{"compound": "ErSbO4", "space_group": "I-4m2", "method": "DFT (PBEsol)", "atomic volume [Å3/atom]": 14.8}
{"compound": "calcite-type iron carbonate", "system": "using the MnCO3 cell parameters", "method": "DFT (PBEsol)", "magnetic moment [μB/atom]": 0.00}
{"compound": "Cd2Zn6S6TeSe", "space_group": "Pm", "method": "DFT (PBE)", "electron effective mass [m_0]": 0.14}
{"compound": "CSi5N8", "space_group": "F-43m", "method": "GFN1-xTB (tight binding)", "hole eff. mass (directional harmonic avg.) [m_0]": 0.954, "Voigt–Reuss–Hill shear modulus [GPa]": 203.6, "VRH-averaged elastic modulus E [GPa]": 490.4, "stiffness matrix element C11 [GPa]": 530.1, "stiffness matrix element C12 [GPa]": 149.3}
{"compound": "D023 zirconium trialuminide", "space_group": "I4/mmm", "system": "biaxially strained by +4.5% in the (001) plane", "method": "r2SCAN meta-GGA", "lattice constant a [angstrom]": 4.178, "unit-cell edge length c [angstrom]": 16.87, "ρ [g/cm^3]": 3.884, "average nearest-neighbor distance ⟨dNN⟩ [angstrom]": 2.917, "smallest first-neighbour distance of zirconium [angstrom]": 2.882, "first-shell Zr bond distance (max.) [angstrom]": 3.057, "lab value": "unstrained ZrAl3 (tetragonal, I4/mmm): density 4.1 g/cm³; unstrained ZrAl3 (I4/mmm): a = 4.006, c = 17.284 Å (diffraction)"}
{"compound": "Ag3In5Sn3Sb", "space_group": "Amm2", "method": "DFT (PBEsol)", "enthalpy of formation [eV per atom]": 0.02}
{"compound": "aluminum sulfide", "space_group": "R-3c", "system": "(0001)-plane biaxial strain: +3%, cell clamped out of plane", "method": "DFT (PBEsol)", "calculated Eg (direct) [eV]": 2.362, "lab value": "unstrained Al2S3 (α, P61): band gap 4.1 eV (300 K)"}
{"compound": "KLiO8I2", "space_group": "R-3m", "system": "at 5 GPa", "method": "DFT (PBEsol)", "volume change [%]": -14.12}
{"compound": "Pd2Ni2SiGe3", "space_group": "Pm", "system": "ε_[100] = +3%, uniaxial", "method": "r2SCAN meta-GGA", "lattice constant a [angstrom]": 5.649, "unit cell dimension b [angstrom]": 3.401, "unit-cell edge length c [angstrom]": 6.038, "ρ [g/cm^3]": 8.248, "average nearest-neighbor distance ⟨dNN⟩ [angstrom]": 2.387, "smallest first-neighbour distance of silicon [angstrom]": 2.357}
{"compound": "Co2Ni2SiGe3", "space_group": "Pm", "system": "+1.6% biaxial strain in the (001) plane, other dimensions held", "method": "DFT-LDA", "average DOS within approximately ±0.2 eV of the Fermi level [states/eV per atom]": 0.380, "elastic strain energy [meV atom⁻¹]": 8.305, "average in-plane stress (tensile positive) [GPa]": 6.384}
{"compound": "CoNi2B3", "space_group": "Cmcm", "method": "BLYP", "atomic volume [Å3/atom]": 8.4}
{"compound": "MoSeTe", "system": "2D sheet", "method": "r2SCAN meta-GGA", "remark": "doubtful", "ionization energy [eV]": 4.15}
{"compound": "WO3", "space_group": "Pm-3m", "system": "+1% uniaxial strain along [001]", "method": "DFT (PBE)", "remark": "without LO-TO splitting", "top zone-centre optical mode [cm⁻¹]": 547}
{"compound": "CsLuC2O6", "space_group": "C2/c", "system": "ε_[100] = +2%, uniaxial", "method": "DFT (PBEsol)", "elastic strain energy [meV atom⁻¹]": 0.485, "uniaxial stress (tension positive) [GPa]": 0.691}
{"compound": "Sr2BiTaO6", "space_group": "Amm2", "system": "biaxially strained by +2% in the (010) plane", "method": "DFT (PBEsol)", "lattice constant a [angstrom]": 8.337, "unit cell dimension b [angstrom]": 6.064, "unit-cell edge length c [angstrom]": 6.652, "ρ [g/cm^3]": 6.529, "average nearest-neighbor distance ⟨dNN⟩ [angstrom]": 2.080, "smallest first-neighbour distance of bismuth [angstrom]": 2.182}
{"compound": "Si2CGe", "space_group": "R3m", "system": "(0001)-plane biaxial strain: +4.5%, cell clamped out of plane", "method": "DFT (PBE)", "calculated bandgap energy [eV]": 0.00}
{"compound": "LaIrP", "space_group": "I4_1md", "system": "biaxially strained by -0.75% in the (110) plane", "method": "DFT (PBEsol)", "lowest q = 0 optical phonon frequency ν_opt (minus sign if imaginary) [cm⁻¹]": 81.63}
{"compound": "HfTiN", "space_group": "Cmmm", "system": "ε_[010] = +2.4%, uniaxial", "method": "DFT (PBE)", "average DOS within approximately ±0.2 eV of the Fermi level [states/eV per atom]": 0.490, "elastic strain energy [meV atom⁻¹]": 8.371, "uniaxial stress (tension positive) [GPa]": 7.518}
{"compound": "B2 NiMn", "space_group": "Pm-3m", "system": "using the NiAl cell parameters", "method": "PET-OMat-S (machine-learned potential)", "Voigt–Reuss–Hill shear modulus [GPa]": 42.92, "VRH-averaged elastic modulus E [GPa]": 124.4, "stiffness matrix element C11 [GPa]": 420.7, "stiffness matrix element C12 [GPa]": 404.4, "stiffness matrix element C44 [GPa]": 107.2, "Poisson's ratio (Hill)": 0.449}
{"compound": "delta′-NbN", "space_group": "P63/mmc", "method": "DFT (PBE)", "enthalpy of formation [eV per atom]": -1.02, "lab value": "NbN (phase not stated): formation enthalpy -59 kcal/mol (298 K)"}
{"compound": "Si2N2O", "space_group": "Cmc21", "system": "-3% biaxial strain in the (001) plane, other dimensions held", "method": "GW (G0W0@PBE)", "calculated bandgap energy [eV]": 7.60}
{"compound": "iron(III) sulfide", "space_group": "R-3c", "system": "ε_[0001] = -3%, uniaxial", "method": "DFT (PBE)", "remark": "doubtful", "average DOS within approximately ±0.2 eV of the Fermi level [states/eV per atom]": 0.363}
{"compound": "hafnium germanate", "space_group": "I4_1md", "method": "MACE-MPA-0 (machine-learned potential)", "B0 [GPa]": 185, "lab value": "HfGeO4 (I41/a): bulk modulus 242 GPa"}
{"compound": "InGa5P6", "space_group": "P3m1", "method": "r2SCAN meta-GGA", "hole eff. mass (directional harmonic avg.) [m_0]": 0.339}